{"formula": "GeSi3", "sg": "P3m1, #156", "case": "under an applied pressure of 2 GPa", "xc": "GGA-PBEsol", "remark": "without LO-TO splitting", "top zone-centre optical mode [cm^-1]": 502, "measured": "Si0.75Ge0.25 (diamond-type random alloy, Fd-3m): highest zone-centre phonon = 502 cm⁻¹ (film, 300 K, Raman scattering)"}
{"formula": "HfSn3S8", "sg": "R-3m, #166", "xc": "GGA-PBE", "remark": "without LO-TO splitting", "top zone-centre optical mode [cm^-1]": 321}
{"formula": "B1 AgCl", "case": "biaxially strained by +2.4% in the (111) plane, cell otherwise fixed", "xc": "PBE+D3(BJ)", "remark": "without LO-TO splitting", "top zone-centre optical mode [cm^-1]": 98, "measured": "unstrained AgCl (Fm-3m): highest zone-centre phonon = 105 cm⁻¹ (290 K, far-infrared reflection)"}
{"formula": "LiAlHf2O6", "sg": "Pmm2, #25", "xc": "MACE-MPA-0 (machine-learned potential)", "remark": "without LO-TO splitting", "top zone-centre optical mode [cm^-1]": 824}